PBE predicts that Mg2Sm6Fe3Al (P63cm, hexagonal) has a formation enthalpy of 0.06 eV atom⁻¹.
GFN1-xTB (tight binding) predicts that CoNiSi4 (C2/m, monoclinic) ((010) plane strained biaxially by -4.5%) has an average volume per atom of 13.6 Å^3/atom.
In the lab, GaSb (F-43m) shows a shear modulus of 35.4 GPa (zincblende, isotropic polycrystal average), a Young's modulus of 76 GPa (sphalerite), a C11 of 88.34 GPa (single crystal, 300 K), a C12 of 40.37 GPa, a C44 of 43.2 GPa (ZnS type, single crystal, adiabatic) and a Poisson's ratio of 0.31 (zincblende). PBE+rVV10L gives zinc blende gallium antimonide a VRH shear modulus G of 28.09 GPa, a Hill-averaged Young's modulus of 70.37 GPa, an elastic constant C11 of 73.77 GPa, an elastic constant C12 of 34.19 GPa, an elastic constant C44 of 35.52 GPa and a Poisson's ratio from the Hill-averaged bulk and shear moduli of 0.253.
HSEsol predicts that CsCdF3 (cesium cadmium fluoride) (Pm-3m, cubic) (cell parameters taken from CsPbF3) has a theoretical minimum vertical band gap of 5.565 eV.
Experimentally, unstrained ZnGeP2 (I-42d) has a volume of 20.05 Å³/atom (diffraction). WC gives chalcopyrite zinc germanium phosphide (uniaxial [001] strain of +0.5%) an average volume per atom of 19.8 Å^3/atom.
As measured, unstrained BaTiO3 (Amm2) has a volume of 12.87 Å³/atom (diffraction). PET-OMAD-S (machine-learned potential) predicts that BaTiO3 (barium titanate) (Amm2, orthorhombic) ((001) plane strained biaxially by -0.5%) has an average volume per atom of 12.7 Å^3/atom.
SevenNet-0 (machine-learned potential) gives Ta5NbN6 (P-6) a K0 of 299 GPa.
LDA predicts that SbBN2 (P-6m2, hexagonal) has a lowest zone-center optical phonon frequency (negative if imaginary) of -434.8 1/cm.
LDA gives HfCo6Si2Ge4 (P-6m2) an average volume per atom of 12.1 Å^3/atom.
rev-vdW-DF2 predicts that AlBAs2 (P3m1, trigonal) has a ρ_calc of 4.448 g/cm3, an average nearest-neighbour interatomic distance of 2.274 angstrom, a lattice parameter a of 3.540 angstrom, a c-axis lattice parameter of 12.91 angstrom and a mean radius of the first coordination shell around the arsenic site of 2.283 angstrom.
MACE-MPA-0 (machine-learned potential) predicts that HfGe2Si3N8 (Pm, monoclinic) (remark: without LO-TO splitting) has a maximum zone-center phonon frequency (no LO-TO splitting) of 947 1/cm.
PBEsol gives ordered InP0.75As0.25 (Cm, monoclinic) ((001) plane strained biaxially by +1.5%) an average volume per atom of 26.5 Å^3/atom.
r2SCAN gives RbAgF3 (Pm-3m) (-0.5% uniaxial strain along [111]) an electronic density of states near the Fermi level (within about 0.2 eV) of 0.282 states/eV per atom, an E_strained − E_unstrained of 0.057 meV atom⁻¹ and an applied uniaxial stress (σ > 0 for tension) of -0.230 GPa.
PBE+U gives Dy6Gd4Si17 (Imm2) a formation enthalpy of -0.67 eV atom⁻¹.
PBEsol gives ReRu3 (P63/mmc, hexagonal) ((10-10) plane strained biaxially by +1.5%) an electronic density of states near the Fermi level (within about 0.2 eV) of 0.730 states/eV per atom, an E_strained − E_unstrained of 13.69 meV atom⁻¹ and an average in-plane stress (tensile positive) of 10.66 GPa.
MACE-MPA-0 (machine-learned potential) predicts that RuCoAl2 (I4/mmm, tetragonal) (uniaxial [100] strain of +2%) has an E_strained − E_unstrained of 4.629 meV atom⁻¹ and an applied uniaxial stress (σ > 0 for tension) of 5.842 GPa.